compound  symmetry  case  theory  remark  result  measured
trigonal ordered Cs0.5Rb1.5KAs  P3m1  -  BEEF-vdW  -  formation energy -0.30 eV/atom  -
LiVTe2  P63/mmc  -  HSE06  -  lowest optical phonon at the zone centre (negative if imaginary) 35.83 cm⁻¹  -
monoclinic silicon carbide  C2/m  uniaxial ε_[100] = -3.6%, ε⊥ = 0  PBEsol  without LO-TO splitting  highest zone-center phonon 1047 cm-1  unstrained SiC (3C (zinc blende), F-43m): highest zone-centre phonon 797.5 cm⁻¹ (292 K, FTIR reflectance)
BaTiMnP2O  Pmmm  on the lattice of BaTiMnAs2O  PBEsol  -  magnetic moment 0.48 μB/atom  -
tetragonal hydrogen  I4/mmm  -  rVV10  doubtful: two programs disagree under rVV10  volume 10.7 Å³/atom  -
rhombohedral ZnHfO3  R3c  -  evGW@r2SCAN  -  calculated smallest direct gap 6.162 eV  -
cubic Ti3Ir  Fm-3m  -  PBEsol  -  elastic constant C44 70.90 GPa; Poisson's ratio (Hill average) 0.337; longitudinal speed of sound in a polycrystal 5.417 km/s; transverse speed of sound in a polycrystal 2.685 km/s; elastic Debye temperature 363.9 K  Ti3Ir (A15, Pm-3n): Debye temperature 238 K
cubic ordered Ta0.5Nb0.5V2  F-43m  -  MACE-MPA-0 (machine-learned potential)  -  formation energy -0.09 eV/atom  -
tetragonal Ta3Mn  P4/mmm  -  PET-OMAD-S (machine-learned potential)  -  elastic constant C44 45.89 GPa; Poisson's ratio (Hill average) 0.378; longitudinal speed of sound in a polycrystal 4.170 km/s; transverse speed of sound in a polycrystal 1.844 km/s; elastic Debye temperature 246.9 K  -
tetragonal lanthanum niobate  -  (001) biaxial strain, ε = +1.6%  WC  -  energy relative to the unstrained cell 5.457 meV/atom; mean in-plane stress, positive in tension 3.902 GPa  -
cubic CaPdCu4  F-43m  fixed CaPdAg4 cell  LDA  -  density of states within about 0.2 eV of the Fermi level 0.337 states/eV per atom  -
wolframite-type magnesium molybdate  P2/c  -  BLYP  -  electron effective mass 1.73 m_e  -
LaNiO3  R-3c  -  PBEsol  -  volume 10.9 Å³/atom  volume 11.30 Å³/atom (diffraction)
trigonal Ti2VC3  P-3m1  -  HSE06  -  calculated band gap 0.00 eV  -
tetragonal HfV2N  P4/nmm  -  r2SCAN  -  formation energy -0.97 eV/atom  -
monoclinic ordered CaAl1.5Ga0.5Te4  Pm  -  PET-OMat-S (machine-learned potential)  -  formation energy -0.76 eV/atom  -
HfGeN2O  I4mm  -  WC  -  formation energy -1.30 eV/atom  -
tetragonal BNbO4  I-4  -  LDA+U  -  bulk modulus 141 GPa  -
tetragonal scheelite bismuth vanadate  -  (110) biaxial strain, ε = +1.5%  r2SCAN  -  lattice constant c 11.80 Å; density 6.934 g/cm³; mean distance to the nearest neighbour 1.833 Å; shortest distance from V to its first shell of neighbours 1.709 Å; longest distance from V to its first shell of neighbours 1.742 Å; strain normal to the (110) plane -1.179 %  unstrained BiVO4 (pucherite, Pbcn): density 6.57 g/cm³ (calculated from X-ray cell); unstrained BiVO4 (tetragonal scheelite type, I41/a): a = 5.147, c = 11.722 Å
trigonal TlGeSbI6  P312  -  PBEsol  -  elastic constant C13 11.59 GPa; elastic constant C33 15.04 GPa; elastic constant C44 6.95 GPa; Poisson's ratio (Hill average) 0.347; longitudinal speed of sound in a polycrystal 2.058 km/s; transverse speed of sound in a polycrystal 0.997 km/s  -
tetragonal SiS2  I-42d  -  r2SCAN  -  bulk modulus 30 GPa  -
tetragonal IrSn2  P42/mnm  -  PBEsol  -  calculated band gap 0.00 eV  IrSn2 (Fm-3m): band gap 0 eV (a metal, no gap)
tetragonal Mg4IrMn  I422  -  AM05  -  density of states within about 0.4 eV of the Fermi level 0.727 states/eV per atom; spin polarisation near the Fermi level -47.05 %; largest spin moment on one atom 3.531 μB  -
tetragonal BeHg3S4  I-42m  (001) biaxial strain, ε = +1%  GW (G0W0@r2SCAN)  -  calculated band gap 1.31 eV  -
trigonal Zr3S3Se2Te  P3m1  (0001) biaxial strain, ε = -0.8%  rVV10  -  volume 25.0 Å³/atom  -
monoclinic ordered ZnSn0.5Ge0.5N2  Pc  -  WC  doubtful: it includes the strain energy of another functional's geometry  energy of mixing from ZnGeN2 and ZnSnN2 in the Pna21 structure 3.489 meV/atom  -
B2 ruthenium aluminide  Pm-3m  -  PET-OMAD-S (machine-learned potential)  -  shear modulus (Hill average) 98.94 GPa; Young's modulus (Hill average) 255.6 GPa; elastic constant C11 299.8 GPa; elastic constant C12 157.2 GPa; elastic constant C44 123.2 GPa; Poisson's ratio (Hill average) 0.292  shear modulus 106 GPa (polycrystal, experimental column of Table 8), Young's modulus 271 GPa (polycrystal, experimental column of Table 8), Poisson's ratio 0.28 (polycrystal, experimental column of Table 8)
cubic ScPdCoIn  F-43m  -  GAM  -  lowest optical phonon at the zone centre (negative if imaginary) 154.7 cm⁻¹  -
monoclinic Sc2MoAl2Ga  C2/m  -  r2SCAN  -  volume 17.8 Å³/atom  -
monoclinic yttrium oxide  C2/m  fixed Nd2O3 cell  PET-OMat-S+D3(BJ) (machine-learned potential)  -  highest zone-centre vibration of the computed cell 513.4 cm⁻¹  -
tetragonal ordered Ba0.25Ca0.75Te  P4/mmm  -  HSE06  -  calculated band gap 2.22 eV  -
hexagonal CoPd5  P-62m  (10-10) biaxial strain, ε = +2.25%  MEAM (force field)  -  lowest optical phonon at the zone centre (negative if imaginary) 99.16 cm⁻¹  -